Simulation summary

With r2SCAN meta-GGA, we obtain for a neutral selenium vacancy in AlSr$_3$LiAs$_2$Se$_2$ (P2/m) (selenium-rich environment) a defect formation energy of 5.12 eV.

With r2SCAN meta-GGA, we obtain for the hafnium carbide Hf$_6$C$_5$ (C2/m) a cell volume per atom of 13.7 Å^3/atom.

Calculations on a (112)-oriented surface of ordered HfOs$_2$Sn$_{0.5}$Si$_{0.5}$ (P4/mmm) with r2SCAN meta-GGA yield a workfunction of 4.44 eV.

Calculations on ilmenite SnCdO$_3$ (gap: HSE06, wavelength: 589, thickness: 500) with r2SCAN with independent particles and HSE06's gap yield a polarization-dependent absorption edge shift of 0.07 eV, an optical absorption coefficient α at 589 nm of 0.00 per μm, a theoretical maximum solar cell efficiency for a film 500 nm thick of 2.7 %, an ε$_∞$ (IPA) of 3.95 and an Abbe no. of 21.4.

Calculations on LiVO3 (P21/c) with r2SCAN+U yield a calculated minimum direct band gap of 3.50 eV. In the lab, LiVO3 (C2/c) shows a band gap of 3.1 eV (powder, 295 K, diffuse reflectance).

Calculations on a (331)-oriented surface of half-Heusler MgLiSb with r2SCAN+rVV10 yield a surface energy per unit area of 0.65 J/m².

Calculations on the zinc aluminum selenide Zn$_2$Al$_2$Se$_5$ (Cmc2$_1$) with r2SCAN meta-GGA yield a cell volume per atom of 24.4 Å^3/atom.

Calculations on the lanthanum zirconium arsenide LaZrAs$_2$ (R$\bar{3}$m) with r2SCAN meta-GGA yield a cell volume per atom of 24.3 Å^3/atom.

With r2SCAN meta-GGA, we obtain for the titanium tantalum nitride TiTa$_2$N$_3$ (P6$_3$/mmc) a cell volume per atom of 10.3 Å^3/atom.

Calculations on CoNi$_2$ intermetallic (R$\bar{3}$m) (transition: Curie) with r2SCAN linear response yield a linear-response mean-field estimate of the Curie point of 2090 K, a paramagnetic Curie temperature θ$_p$ from linear-response theory of 2090 K and an energy width of the spin-wave dispersion from a linear-response (LR) calculation of 438 meV.

With r2SCANh, we obtain for LiMg$_5$Nb$_5$O$_{21}$S (P1) (spin-restricted) a formation enthalpy of -2.74 eV/atom.

Calculations on Rh$_3$Pb$_2$Sn intermetallic (P6/mmm) with r2SCAN+rVV10 yield a magnetic moment per atom of 0.00 μB/atom.